Computed values

Within HSE06+D3(BJ), tetragonal RbNaPb2Cl6 (P4/mmm) is found to have a calculated band gap of 2.36 eV.

Within DFT (PBE), GeC4Si3 (P3m1) is found to have a mean electron effective mass of 0.51 m_e.

GeSi2 (Imm2) (-0.8% biaxial strain in the (001) plane) was studied in GFN1-xTB (tight binding) (remark: without LO-TO splitting), where its highest zone-center phonon frequency equals 440 cm-1.

monoclinic Nb6C5 (C2/m) (+2.4% biaxial strain in the (001) plane, other dimensions held) was studied in SevenNet-l3i5 (machine-learned potential), where its energy relative to the unstrained cell equals 21.68 meV/atom and its mean in-plane stress, positive in tension equals 11.13 GPa.

cubic CuSiC (F-43m) was studied in DFT (PBEsol), where its volume equals 11.7 Å³/atom.

Within PET-MAD-S 1.6 (machine-learned potential), tetragonal Hf5Nb3C8 (P4/mmm) (+0.75% biaxial strain in the (100) plane) is found to have a volume of 12.1 Å³/atom.

hexagonal Al3Bi3N8 (P-6) (at 15 GPa) was studied in SCAN, where its calculated band gap equals 0.00 eV.

rhombohedral InBP2 (R3m) (at 4.5 GPa) was studied in PBE+D3, where its density of states at the Fermi level equals 0.134 states/eV per atom.

Within DFT (PBEsol), ZrSi5C3Ge3 (P3m1) (remark: doubtful) is found to have a density of states within about 0.4 eV of the Fermi level of 0.359 states/eV per atom.

Within MS2, trigonal praseodymium(III) oxide (P-3m1) (-0.5% uniaxial strain along [0001]) is found to have a net magnetic moment of 0.80 μB/atom.

FeCu3 (P4/mmm) (+2.4% biaxial strain in the (001) plane) was studied in revPBE, where its density of states within about 0.4 eV of the Fermi level equals 1.014 states/eV per atom and its largest spin moment on one atom equals 2.785 μB.

monoclinic Co3Ni4Fe (P2/m) was studied in DFT (PBE), where its density equals 8.829 g/cm³, its mean distance to the nearest neighbour equals 2.489 Å, its lattice constant a equals 4.325 Å, its lattice constant b equals 4.988 Å, its lattice constant c equals 4.330 Å and its β of the conventional cell equals 109.8 °.

Within MACE-MPA-0 (machine-learned potential), orthorhombic V3CrO8 (Cmmm) (+0.5% biaxial strain in the (001) plane) is found to have an energy relative to the unstrained cell of 0.313 meV/atom and a mean in-plane stress, positive in tension of 1.030 GPa.

rhombohedral MoRe3S4Te4 (R3m) (-3% biaxial strain in the (0001) plane) was studied in DFT (PBE), where its volume equals 21.4 Å³/atom.

Mg2GeSnN4 (Pc) (-1% biaxial strain in the (001) plane) was studied in DFT (r2SCAN), where its calculated smallest direct gap equals 2.158 eV.

Within DFT (r2SCAN), MnCoAl2 (P4/mmm) (remark: doubtful) is found to have a net magnetic moment of 0.44 μB/atom.

Within PET-OMat-S (machine-learned potential), NaH (Fm-3m) (+2.4% uniaxial strain along [001]) is found to have an energy relative to the unstrained cell of 0.964 meV/atom and a uniaxial stress, positive in tension of 0.896 GPa.

KNiFeAs2 (I-4m2) was studied in LAK, where its density of states within about 0.2 eV of the Fermi level equals 0.408 states/eV per atom.

tetragonal Mn2Au3Ni3 (P-4m2) was studied in DFT (r2SCAN) (remark: doubtful), where its density of states within about 0.2 eV of the Fermi level equals 0.508 states/eV per atom and its spin polarisation near the Fermi level equals -40.89 %.

trigonal SnPt2Se6 (P-3m1) (+3% uniaxial strain along [0001]) was studied in PBE+D3(BJ), where its density of states within about 0.2 eV of the Fermi level equals 0.148 states/eV per atom, its energy relative to the unstrained cell equals 1.562 meV/atom and its uniaxial stress, positive in tension equals 0.769 GPa.

wurtzite CdS (P63mc) was studied in DFT (PBE), where its volume equals 26.1 Å³/atom. In experiments on it, the volume is 25.12 Å³/atom (diffraction).

Mg4SSe3 (Cm) (Cm order with 46% unlike pairs) was studied in MACE-MPA-0 (machine-learned potential), where its volume equals 26.2 Å³/atom.

Within PET-MAD-S 1.6 (machine-learned potential), orthorhombic Al3AsSb2 (Imm2) (-3% biaxial strain in the (001) plane, other dimensions held) is found to have an energy relative to the unstrained cell of 20.22 meV/atom and a mean in-plane stress, positive in tension of -4.227 GPa.

Within DFT-LDA, orthorhombic BaSrZr2O6 (Cmmm) is found to have a calculated smallest direct gap of 3.309 eV.

Within PBE+D3(BJ), trigonal TaMoS3Se (P3m1) (-2% biaxial strain in the (0001) plane) is found to have a strain normal to the (0001) plane of 0.585 %.

rhombohedral iron palladium (R-3m) was studied in DFT (PBEsol), where its formation energy equals 0.04 eV/atom.

hexagonal Hf2N2S (P6_3/mmc) was studied in DFT-LDA, where its calculated band gap equals 0.82 eV.

monoclinic ordered PdGe0.5Si0.5 (P2_1/m) (-1.2% biaxial strain in the (001) plane) was studied in DFT (PBEsol), where its longest distance from Pd to its first shell of neighbours equals 3.043 Å and its strain normal to the (001) plane equals 1.351 %.

orthorhombic ordered W0.25Mo0.75Te2 (Imm2) (+1.2% uniaxial strain along [010]) was studied in rev-vdW-DF2, where its longest distance from W to its first shell of neighbours equals 2.737 Å and its mean transverse strain equals -0.082 %.

orthorhombic Ca2Ni3Ge2 (Pmma) was studied in DFT (PBE), where its volume equals 18.1 Å³/atom.

Within DFT (PBEsol), La3Ag3Si2Ge (P-6) (-1% biaxial strain in the (0001) plane) is found to have a volume of 21.8 Å³/atom.

Within PBE+rVV10L, orthorhombic Ta2Ru3Al3 (Pmmm) is found to have a calculated band gap of 0.00 eV.